First-principles data

GGA-PBE run on hexagonal W2AlN (P63/mmc, hexagonal) finished: cell volume per atom = 13 Å3/atom
EAM (force field) run on gamma TiAl (remark: without LO-TO splitting) finished: highest Γ-point phonon frequency = 288 cm-1
GGA-PBEsol run on hexagonal Ti (P6/mmm, hexagonal) finished: average DOS within approximately ±0.2 eV of the Fermi level = 0.960 states/eV per atom, mean Fermi speed = 2.348 10⁵ m/s, free-carrier plasma energy averaged over all directions = 3.272 eV, Drude plasma frequency for light polarized in the basal plane = 3.267 eV, intraband plasma frequency ωp (E ∥ c) = 3.284 eV, ⟨ρλ⟩ (orientational average) = 13.59 10⁻¹⁶ Ω m² [experiment: Ti (P63/mmc): plasma energy = 2.52 eV (Drude fit by eye to infrared optical constants)]
PET-OMat-S+D3(BJ) (machine-learned potential) run on orthorhombic W2Se3Te (Imm2, orthorhombic) (remark: without LO-TO splitting) finished: highest Γ-point phonon frequency = 299 cm-1
LDA run on hexagonal MoWSe4 (P-6m2, hexagonal) finished: heat of formation = -0.7 eV atom⁻¹
r²SCAN run on hexagonal CsMgCl3 (P63/mmc, hexagonal) finished: average electron effective mass = 0.39 m_0
r²SCAN run on orthorhombic HfTiSi2O8 (Pmmm, orthorhombic), (010) plane strained biaxially by -4.5%, remaining dimensions unchanged (remark: doubtful) finished: strain energy Es = 100.9 meV/atom
GGA-PBE run on SrRuO3 (I4/mcm), -2.4% biaxial strain in the (001) plane finished: average DOS within approximately ±0.2 eV of the Fermi level = 0.461 states/eV per atom, spin polarization near EF = -24.08 %, largest on-site spin moment = 1.289 μB, strain energy Es = 13.27 meV/atom, mean biaxial stress (tension positive) = -7.135 GPa [experiment: unstrained SrRuO3 (Pnma): ordered moment = 1.4 μB (for Ru, neutron powder diffraction)]
GGA-PBE run on trigonal BaAlSiH (P3m1, trigonal), (0001)-plane biaxial strain: -1% (remark: doubtful) finished: average electronic part of the relative permittivity = 13.93, static refractive index n(0) averaged over directions = 3.732
GGA-PBEsol run on tetragonal K3NbO8 (I-42m, tetragonal) finished: heat of formation = -1.5 eV atom⁻¹
GGA-PBEsol run on alpha-GeTe, (11-20)-plane biaxial strain: +1.6% finished: unit-cell parameter a = 4.206 Å, unit cell dimension c = 10.65 Å, ρ = 6.185 g/cc, mean distance to the closest neighbouring atom = 2.828 Å, smallest first-neighbour distance of germanium = 2.828 Å, distance from germanium to the furthest atom in its first coordination sphere = 3.211 Å [experiment: unstrained GeTe (R3m): density = 6.14 g/cm³; unstrained GeTe (rhombohedral, R3m): a = 4.17, c = 10.71 Å]
GGA-PBEsol run on Ba2AsVO6 (Amm2) finished: theoretical band gap Eg = 0.0 eV